| compound | space group | system | method | remark | result | experiment |
|---|---|---|---|---|---|---|
| ordered W0.375Mo0.625 | P4/mmm | - | DFT-PBEsol | - | atomic volume 15.5 Å³ per atom | - |
| Al3 Fe2 Mn1 | Cmmm | fixed MnFe2Ga3 cell | PBEsol+DMFT | - | largest local d moment surviving at long times in the paramagnet 2.709 Bohr magnetons; highest instantaneous on-site magnetic moment of the d electrons 3.052 Bohr magnetons | - |
| Au2 Cs3 P2 Rb1 | Pm | -3% isotropic strain within the (001) plane | r2SCAN+SOC | - | E_strained − E_unstrained 3.670 meV atom⁻¹; ⟨σ∥⟩ (tension positive) -0.595 GPa | - |
| Bi1 O6 Sc1 Sr2 | R-3 | - | r2SCAN+D3(BJ)-ATM | doubtful | direction-averaged hole mass mh (harmonic mean) 3.093 m0 | - |
| Ag1 Ca1 Ga1 Sr1 | F-43m | - | DFT (LDA) | - | formation energy -0.32 eV atom⁻¹ | - |
| beta-trisilicon tetranitride | P6_3/m | under an applied pressure of 6 GPa | DFT-r2SCAN | - | unit cell dimension a 7.546 Å; unit-cell parameter c 2.885 Å; mass per unit volume 3.274 g/cm^3; average nearest-neighbor distance ⟨dNN⟩ 1.719 Å; shortest N nearest-neighbour distance 1.717 Å; d_max from N to its first coordination shell 1.723 Å | Si3N4 (β, P63/m) at ambient pressure: a = 7.61, c = 2.91 Å, density 3.1 g/cm³ (ceramic, hot-pressed) |
| ordered PbSe0.5Te0.5 | P4/nmm | - | HISS | - | calculated direct band gap 0.886 eV | PbSe0.5Te0.5 (alloy, Fm-3m): band gap 0.3 eV (300 K, optical gap) |
| Bi2 S6 Sr1 | P-31m | uniaxial [1-100] strain of -1% | DFT-HSE06 | - | calculated E_gap 0.74 eV | - |
| As1 Ga2 In2 Sb3 | P3m1 | -1.5% isotropic strain within the (0001) plane | DFT-r2SCAN | without LO-TO splitting | maximum zone-center phonon frequency (no LO-TO splitting) 220 cm-1 | - |
| Al7 As2 Sb5 | R3m | - | optB86b-vdW | doubtful: it includes the strain energy of another functional's geometry | formation energy -0.22 eV atom⁻¹ | - |
| B1 Hf2 Ni2 Rh3 Ti1 | Amm2 | - | WC | doubtful: it includes the strain energy of another functional's geometry | formation energy -0.76 eV atom⁻¹ | - |
| Li2 Mg1 Se4 Sn1 | I-4 | - | PET-OMAD-S (machine-learned potential) | - | isotropic shear modulus μ (Hill approximation) 12.13 GPa; E_VRH 32.21 GPa; C11 40.28 GPa; C12 23.90 GPa; C13 27.68 GPa; C33 43.60 GPa | - |
| Zr2CN | P63/mmc | - | DFT-HSE06 | - | calculated E_gap 0.00 eV | - |
| LaScTa2O8 | C2 | - | DFT-HSE06 | - | calculated direct band gap 5.452 eV | - |
| Ge1 Mn2 | P6_3/mmc | +1% isotropic strain within the (0001) plane | rev-vdW-DF2 | - | mean density of states in a window of roughly ±0.2 eV centred on EF 0.957 states/eV per atom; degree of spin polarisation around EF -16.72 %; largest single-site spin moment (m_max) 2.316 Bohr magnetons; E_strained − E_unstrained 2.857 meV atom⁻¹; ⟨σ∥⟩ (tension positive) 3.950 GPa | - |
| Cu2CdGeTe4 | I-42m | -0.8% uniaxial strain along [001] | DFT-PBEsol | - | lowest ω_opt(Γ) (< 0 if imaginary) 40.82 cm-1 | - |